Crystal & Space group & Case & Method & Remark & Result & measured \\
\hline
LaMnSi & P4/nmm & on the lattice of LaMnGe & WC & - & mean density of states in a window of roughly ±0.2 eV centred on EF 0.902 states/eV per atom; spin polarization near the Fermi level -70.70 %; largest local spin magnetic moment μ_spin 1.750 Bohr magnetons & unstrained LaMnSi (P4/nmm): ordered moment = 3.27 μB (powder, for Mn, 1.4 K, neutron diffraction) \\
CrAl & Pm-3m & - & HSEsol & not the ground state & mean density of states in a window of roughly ±0.2 eV centred on EF 0.219 states/eV per atom; spin polarization near the Fermi level -64.04 %; largest local spin magnetic moment μ_spin 2.949 Bohr magnetons & - \\
CaYSe2 & R-3m & - & HSE12s+SOC & - & mean density of states in a window of roughly ±0.2 eV centred on EF 0.330 states/eV per atom; mean magnitude of the group velocity on the Fermi surface 6.949 10⁵ m/s & - \\
NbHgI₄ & C2/m & - & LDA & doubtful: it relaxed to a cell whose proportions differ from the given one's by over 8% & mean density of states in a window of roughly ±0.2 eV centred on EF 0.584 states/eV per atom; polycrystalline shear modulus in the Voigt-Reuss-Hill approximation 13.59 GPa; VRH Young's modulus 34.53 GPa; Poisson's ratio (Voigt–Reuss–Hill average) 0.270 & - \\